- hexagonal tripotassium bismuthide (No. 194): LDA K_0 13 GPa
- In4Ga2P3As3 (No. 8): PBEsol formation energy per atom -0.23 eV per atom
- In2GaP3 (No. 44), +1.6% [010] uniaxial strain, lateral dimensions fixed: PBEsol conduction-band effective mass 0.06 m0
- monoclinic barium bismuth oxide (No. 12), biaxial ε_∥ = +3%, (100) plane: PBEsol density of states within about 0.2 eV of the Fermi energy 0.037 states/eV per atom
- Cd4S3Se (No. 156): PBE hole conductivity effective mass (directional harmonic mean) 0.312 m0
- LaYAl2O6 (I-42m), -2.4% uniaxial strain along [100]: PBEsol c 7.606 Å, calculated density 6.083 g/cm3, avg. NN distance r_NN 1.985 Å, minimum distance from Al to its nearest neighbors 1.874 Å, maximum distance from Al to its first-shell neighbors 1.903 Å, average transverse strain 0.571 %
- Fe4Ni (No. 12), biaxial ε_∥ = -1.5%, (100) plane: PBE average volume per atom 11.4 Å³ per atom
- ScLa2InO6 (No. 146): rSCAN (remark: doubtful: it includes the strain energy of another functional's geometry) formation energy per atom -3.35 eV per atom
- MgZnO2 (No. 156): PBE+D3(BJ) total energy with respect to the Pm structure -1.25 meV/atom
- B2NAs (No. 160): GFN1-xTB (tight binding) average volume per atom 9.7 Å³ per atom
- zinc-blende SiGe (F-43m): r2SCAN polycrystalline longitudinal elastic wave velocity v_l 6.605 km s⁻¹, transverse elastic wave velocity in the polycrystal 4.019 km s⁻¹, Debye temperature Θ_D from the average sound velocity 476.0 K
- GeSi7 (No. 146), (0001) biaxial strain, ε_∥ = -1.5%, ε_⊥ = 0: rev-vdW-DF2 (remark: doubtful) density of states within about 0.2 eV of the Fermi energy 0.115 states/eV per atom
- AlBP2 (No. 187): rev-vdW-DF2 theoretical minimum direct band gap 0.959 eV
- Hg2MgS2Se (No. 119): PBEsol average volume per atom 25.5 Å³ per atom
- PbSiAs2, sheet: PBE+D3(BJ) average in-plane Young's modulus Y_2D 60.99 N/m
- MgS (P63mc), -2.4% biaxial strain in the (0001) plane: LDA strain energy 8.225 meV/atom, direction-averaged in-plane stress σ_ip (positive for tension) -2.526 GPa
- boron orthophosphate (No. 1), (001) biaxial strain, ε_∥ = -3%, ε_⊥ = 0: PBEsol conduction-band effective mass 0.86 m0
- copper(I) aluminate (No. 166): PBEsol average volume per atom 9.2 Å³ per atom; vs lab value: volume 10.04 Å³/atom (diffraction)
- Sr2OCl2 (No. 65): r2SCAN conduction-band effective mass 0.62 m0
- chalcopyrite silver indium disulfide: PBEsol (remark: doubtful: the gap is so narrow that the bands may be inverted) hole conductivity effective mass (directional harmonic mean) 0.142 m0
- Ba5In4S7Te4 (No. 44), biaxial ε_∥ = +2%, (001) plane: PBEsol strain energy 4.963 meV/atom, direction-averaged in-plane stress σ_ip (positive for tension) 1.305 GPa
- Mo4S5Se3 (No. 156), biaxial ε_∥ = +1.2%, (0001) plane: GFN1-xTB (tight binding) (remark: doubtful: it relaxed to a cell whose proportions differ from the given one's by over 8%) average volume per atom 19.1 Å³ per atom
- germanium(II) telluride (No. 216): r²SCAN+rVV10 (remark: doubtful: it includes the strain energy of another functional's geometry) E − E_rocksalt 332.8 meV/atom
- MgLaLuO4 (No. 107), pressurized to 3 GPa: PBEsol a-axis lattice constant 3.781 Å, c 11.91 Å, calculated density 7.842 g/cm3, avg. NN distance r_NN 2.037 Å, minimum distance from O to its nearest neighbors 1.891 Å, maximum distance from O to its first-shell neighbors 2.260 Å
- Ga4PAs3 (R3m): PBE0 theoretical band gap E_g 1.91 eV; vs lab value: Ga4PAs3 (alloy, F-43m): band gap 1.72 eV (film, photoluminescence)
- carbon dioxide (No. 20): PET-OMAD-S (machine-learned potential) average volume per atom 7.9 Å³ per atom; vs lab value: CO2 (Pa-3): volume 14.82 Å³/atom (150 K, diffraction)
- HfZrSi2S8 (No. 119): PBEsol formation energy per atom -1.07 eV per atom
- B2NP (No. 156): r2SCAN average volume per atom 8.8 Å³ per atom
- HfZrNb4 (No. 216): PBEsol calculated density 9.184 g/cm3, avg. NN distance r_NN 2.894 Å, a-axis lattice constant 7.741 Å, ⟨d_NN⟩ (Nb site, 6-fold coordination) 2.737 Å
- SnSiC2 (P-4m2), +3% biaxial strain in the (110) plane, other dimensions held: MACE-MPA-0 (machine-learned potential) (remark: without LO-TO splitting) highest phonon wavenumber at q = 0 (without LO–TO splitting) 586 cm⁻¹
- Ba3SrH6N2Se12 (No. 174), pressurized to 2 GPa: PBE+D3(BJ) (remark: doubtful: the gap is so narrow that the bands may be crossed or inverted) theoretical minimum direct band gap 0.349 eV
- Pb4C3Ge (No. 38), biaxial ε_∥ = -2%, (010) plane: rev-vdW-DF2 density of states within about 0.2 eV of the Fermi energy 0.193 states/eV per atom, strain energy 6.662 meV/atom, direction-averaged in-plane stress σ_ip (positive for tension) -2.317 GPa